First-principles data

cubic TiAgCu₄ (F4̄3m, no. 216); optB86b-vdW; average DOS within approximately ±0.4 eV of the Fermi level: 0.625 states/eV per atom
CaPd2Zn2 (P4/mbm), In substituting for Pd, 1 in 12; r2SCAN; average DOS within approximately ±0.4 eV of the Fermi level: 0.344 states/eV per atom
triclinic Zr₄Os (P1̄, no. 2); r2SCAN; average DOS within approximately ±0.4 eV of the Fermi level: 1.013 states/eV per atom; Hill shear modulus: 52.89 GPa; isotropic Young's modulus in the Voigt–Reuss–Hill (VRH) scheme: 137.5 GPa; Poisson's ratio (Voigt–Reuss–Hill average): 0.300; longitudinal sound velocity vl (polycrystalline): 4.574 km/s; polycrystalline shear wave velocity: 2.444 km/s
NiPt (Pmc21); GAM; average DOS within approximately ±0.4 eV of the Fermi level: 1.398 states/eV per atom; spin polarisation of the electronic states near the Fermi level: -63.02 %; highest spin moment of any atom: 0.874 μ_B; vs expt.: Ni0.5Pt0.5 (alloy, Fm-3m): ordered moment = 0.28 μB (for Ni, magnetic diffuse neutron scattering)
hexagonal NbSi₂; PBEsol; average DOS within approximately ±0.4 eV of the Fermi level: 0.329 states/eV per atom
monoclinic CaCu₆Al₆ (C2/m, no. 12), V_Al⁰ defect (site 2 of 3), 26-site supercell; PBEsol; average DOS within approximately ±0.4 eV of the Fermi level: 0.353 states/eV per atom
tetragonal BaPd₂Au₄ (I4/mmm, no. 139), V_Ba⁰ defect, 28-site supercell; PBEsol (remark: doubtful); average DOS within approximately ±0.4 eV of the Fermi level: 0.488 states/eV per atom
monoclinic Sc₃SbSe₂ (C2/c, no. 15); PBEsol; average DOS within approximately ±0.4 eV of the Fermi level: 0.514 states/eV per atom; Hill shear modulus: 45.06 GPa; isotropic Young's modulus in the Voigt–Reuss–Hill (VRH) scheme: 114.3 GPa; Poisson's ratio (Voigt–Reuss–Hill average): 0.268; longitudinal sound velocity vl (polycrystalline): 5.127 km/s; polycrystalline shear wave velocity: 2.886 km/s
trigonal NbMo₃Se₄Te₄ (P3m1, no. 156), vanadium incorporated on the Mo sublattice (next to 6 Se), substituted fraction x = 1/9; rVV10; average DOS within approximately ±0.4 eV of the Fermi level: 0.485 states/eV per atom
Mo2Ga2C (P63/mmc), V substituting for Mo, 25% V; OFR2; average DOS within approximately ±0.4 eV of the Fermi level: 0.473 states/eV per atom
orthorhombic Sr₂Ag₃Zn (Fmmm, no. 69); HSE06; average DOS within approximately ±0.4 eV of the Fermi level: 0.443 states/eV per atom
rhombohedral Pt₃Ag₅ (R3̄m, no. 166); PBEsol; average DOS within approximately ±0.4 eV of the Fermi level: 0.431 states/eV per atom
orthorhombic Ti₃NbMn₄ (Pmmm, no. 47); r2SCAN; average DOS within approximately ±0.4 eV of the Fermi level: 1.043 states/eV per atom
tetragonal VIr₂Zn (P4/mmm, no. 123); rev-vdW-DF2; average DOS within approximately ±0.4 eV of the Fermi level: 0.739 states/eV per atom
tetragonal Sc₄PdAg₃ (P4/mmm, no. 123); PBEsol; average DOS within approximately ±0.4 eV of the Fermi level: 0.925 states/eV per atom
tetragonal Co₂ZnGe (P4/mmm, no. 123); BEEF-vdW (remark: doubtful: the cells may be in different spin or electronic states, so their differences needn't come from the stated change); average DOS within approximately ±0.4 eV of the Fermi level: 0.610 states/eV per atom
cubic Laves phase LaAl₂, Pb_Al defect, substituted fraction x = 1/32; PBEsol; average DOS within approximately ±0.4 eV of the Fermi level: 0.582 states/eV per atom
MgZr3Ti2 (P4/mmm), In substituting for Mg, 1 in 4; PBEsol; average DOS within approximately ±0.4 eV of the Fermi level: 1.120 states/eV per atom
PdRh2S4 (I41/amd); LDA; average DOS within approximately ±0.4 eV of the Fermi level: 0.605 states/eV per atom
Sc5Se4S (I4/m); HSE06 (remark: doubtful: the average over energy may be far from the value at the Fermi level itself, and can even change the other way); average DOS within approximately ±0.4 eV of the Fermi level: 0.350 states/eV per atom
tetragonal Cr₄AgZnS₈ (I4̄m2, no. 119); r2SCAN; average DOS within approximately ±0.4 eV of the Fermi level: 0.311 states/eV per atom; spin polarisation of the electronic states near the Fermi level: 74.50 %; highest spin moment of any atom: 2.966 μ_B
orthorhombic YCu₃Ga₂ (Cmmm, no. 65); r2SCAN; average DOS within approximately ±0.4 eV of the Fermi level: 0.350 states/eV per atom
Pt2Pd3 (I4/mmm), Li substituting for Pd (next to 8 Pd and 4 Pt), 1 in 15; r2SCAN+SOC; average DOS within approximately ±0.4 eV of the Fermi level: 1.355 states/eV per atom
Co2Pd3Ni3 (Cm), Cu substituting for Pd (next to 4 Co, 5 Ni and 3 Pd), 1 in 9; r2SCAN; average DOS within approximately ±0.4 eV of the Fermi level: 0.997 states/eV per atom; spin polarisation of the electronic states near the Fermi level: -70.63 %; total spin moment per cell: 20.96 μ_B; highest spin moment of any atom: 2.126 μ_B